formula	symmetry	experiment	functional	result
HfMnN$_{2}$	I4$_{1}$/amd, no. 141	-	DFT-r2SCAN	interband ε$_{2}$ averaged over 800–2500 nm 3.3
Fr2NaMnAs2	Ibam	-	r2SCAN+rVV10	electric field gradient V$_{zz}$ at Fr -10.1 ×10²¹ V/m²; asymmetry parameter of the electric field gradient at Fr 0.46; electric field gradient V$_{zz}$ at Na 1.32 ×10²¹ V/m²; asymmetry parameter of the electric field gradient at Na 0.64; absolute value of eQV_zz/h at the sodium nucleus 3.32 MHz; highest Na NQR frequency 1.77 MHz
C$_{2}$HK$_{5}$N$_{4}$	P4/ncc, no. 130	-	r2SCAN+rVV10	11 component of the elastic stiffness tensor in Voigt notation 54.3 GPa; 12 component of the elastic stiffness tensor in Voigt notation 17.3 GPa; 13 component of the elastic stiffness tensor in Voigt notation 17.8 GPa; 33 component of the elastic stiffness tensor in Voigt notation 56.4 GPa; 44 component of the elastic stiffness tensor in Voigt notation 10.6 GPa; 66 component of the elastic stiffness tensor in Voigt notation 15.7 GPa
Sn$_{2}$In$_{2}$Sr$_{3}$	Immm, no. 71	-	DFT-r2SCAN	formation enthalpy -0.69 eV atom⁻¹
C$_{13}$H$_{16}$BF$_{2}$NO$_{3}$	P1, no. 1	-	DFT-HSE06	calculated E$_{g}$ (direct) 3.18 eV; calculated band gap including spin-orbit coupling 3.18 eV
AgAu6Al2	C2/m	-	DFT-r2SCAN	calculated band gap including spin-orbit coupling 0.00 eV
In$_{6}$ZrY	P4/mmm, no. 123	-	DFT-r2SCAN	ω$_{p}$ 5.13 eV; RMS Fermi velocity 8.26 ×10⁵ m/s; electrical resistivity times electron MFP 16.9 ×10⁻¹⁶ Ω m²; smallest intraband plasma frequency 5.10 eV; maximum plasma frequency 5.18 eV; resistivity × MFP along the best axis 16.9 ×10⁻¹⁶ Ω m²
Al$_{2}$CuTi	P4/mmm, no. 123	-	DFT-r2SCAN	interband ε$_{2}$ averaged over 800–2500 nm 30
AlCu	Pm$\bar{3}$m, no. 221	AlCu (C2/m): volume 14.03 Å³/atom (diffraction)	DFT-r2SCAN	mean atomic volume 12.9 A^3/atom
Ge$_{4}$SeS$_{3}$	Pm, no. 6	-	r2SCAN+rVV10	effective mass of electrons 0.40 m_e
V$_{2}$CaO$_{6}$	C222, no. 21	V2CaO6 (C2/m): bulk modulus 49.1 GPa (powder, high-pressure synchrotron X-ray diffraction)	DFT-r2SCAN	bulk modulus K 52 GPa
Sc$_{2}$LiNaF$_{8}$	Cmmm, no. 65	-	DFT-r2SCAN	shortest Sc–F bond length 1.96 Å; shortest Li–F bond length 2.04 Å; shortest Na–F bond length 2.23 Å